First-principles data

orthorhombic chromium arsenide by GGA-PBEsol -> net magnetization 1.12 μB/atom [experimental value: CrAs (zincblende, F-43m): saturation moment per atom 1.5 μB (film, 300 K, epitaxial on GaAs(001), field in plane, SQUID magnetometry)]
Fe2CoPd in Cmcm by optB88-vdW -> net magnetization 1.84 μB/atom
Mn2PAsS6 in Cm by rev-vdW-DF2 -> net magnetization 0.79 μB/atom
VSSe in P63mc, atomically thin sheet, 4 layers by PBE+D3(BJ) -> net magnetization 0.28 μB/atom
(110)-oriented TiCo surface in Pm-3m, 12.5 Å film by LDA -> net magnetization 0.00 μB/atom
(11-20)-oriented FeCo2 surface in P-6m2, 7.3 Å film by r²SCAN -> net magnetization 2.18 μB/atom
L12 FeNi3 in Pm-3m by GGA-PBEsol -> net magnetization 1.19 μB/atom [experimental value: saturation moment per atom 1.22 μB (single crystal, 300 K, atomically ordered, volume magnetization)]
YCrO4 in I41/a, (001) surface, 5.6 Å film by GGA-PBEsol -> net magnetization 0.17 μB/atom
NaLaO2, (110) film, about 8 Å thick, with Dy for the outermost La by r²SCAN -> net magnetization 0.50 μB/atom
(11-20)-oriented CoFe surface in P-6m2, 3.6 Å film by GGA-PBE (remark: doubtful) -> net magnetization 2.27 μB/atom
α-titanium(III) chloride, atomically thin sheet, 1 layer by r2SCAN+rVV10 -> net magnetization 0.25 μB/atom
TiMnZnPb in Pmm2 by GGA-PBE -> net magnetization 0.67 μB/atom
TiAg3 in Pm-3m by LDA (VWN) -> net magnetization 0.47 μB/atom
MnFeCoNi in Pmm2 by LDA -> net magnetization 0.95 μB/atom [experimental value: MnFeCoNi (fcc, Fm-3m): saturation moment per atom 0.19 μB (as-cast, not at 0 K)]
(100)-oriented MgCuO2 surface in Pmn21, 5.0 Å film by GGA-PBEsol -> net magnetization 0.25 μB/atom
L10 NiFe in P4/mmm by WC -> net magnetization 1.56 μB/atom [experimental value: Fe0.5Ni0.5 (alloy, Fm-3m): saturation moment per atom 1.69 μB (experimental value quoted from Swartzendruber et al.)]
NiIBr in R3m, atomically thin sheet, 2 layers by LDA -> net magnetization 0.00 μB/atom
TaN (tantalum mononitride), (10-10)-oriented film, about 8 Å thick, with Mo for the outermost Ta by GGA-PBEsol -> net magnetization 0.11 μB/atom
CoPt, (11-20)-oriented film, about 8 Å thick ({110} on the underlying cubic axes), with Ir for the outermost Co by r²SCAN -> net magnetization 0.96 μB/atom
(001)-oriented CoCu surface in P2/m, 22.3 Å film by GGA-PBE -> net magnetization 0.80 μB/atom
Co (cobalt) in Fm-3m by r2SCAN+rVV10 -> net magnetization 1.80 μB/atom [experimental value: saturation moment per atom 1.8 μB (fcc)]
CrNb2CN2 in Imm2, (010) surface, 4.3 Å film by GGA-PBEsol -> net magnetization 0.29 μB/atom
O'3-NaNiO2 in C2/m, (100) surface, 7.5 Å film by LDA -> net magnetization 0.25 μB/atom
(010)-oriented PtNiCu2 surface in C2/m, 7.9 Å film by GGA-PBEsol -> net magnetization 0.12 μB/atom
(110)-oriented MnNiAl2 surface in P4/mmm, 9.9 Å film by GGA-PBE -> net magnetization 0.64 μB/atom
(10-10)-oriented NiAs-type chromium monotelluride surface in P63/mmc, 7.2 Å film by GGA-PBE -> net magnetization 1.99 μB/atom
CoCu2 in Fm-3m by GGA-PBE -> net magnetization 0.58 μB/atom
La2NiS4 in I4/mmm by PW91 -> net magnetization 0.12 μB/atom
(110)-oriented MnNiO2 surface in P4/mmm, 4.4 Å film by LDA (remark: not the ground state; doubtful) -> net magnetization 1.51 μB/atom
(0001)-oriented Fe3Sn surface in P63/mmc, 4.3 Å film by WC -> net magnetization 1.87 μB/atom
MgCuZnO3 in P3m1 by GGA-PBEsol -> net magnetization 0.07 μB/atom
Sr2SbVO6 in Amm2 by GGA-PBEsol -> net magnetization 0.07 μB/atom